{"compound": "tetragonal lanthanum iron germanide LaFeGe3", "space_group": "I4mm, tetragonal", "system": "-2.25% biaxial strain in the (001) plane, other dimensions held", "method": "HSE06 hybrid DFT", "computed band gap [eV]": 0.00}
{"compound": "beta-TeO3", "system": "-0.8% uniaxial strain along [0001]", "experiment": "unstrained TeO3 (VF3-type rhombohedral (phase I, beta-TeO3), R-3c): band gap = 3.25 eV (powder)", "method": "evGW@r2SCAN", "computed band gap [eV]": 4.10}